C5H9Al3FN2O12P3 (P-1): theory against experiment

Volume. Experiment gives 10.82 Å³/atom (150 K, diffraction). Calculations give 10.61 Å³/atom with r2SCAN+rVV10.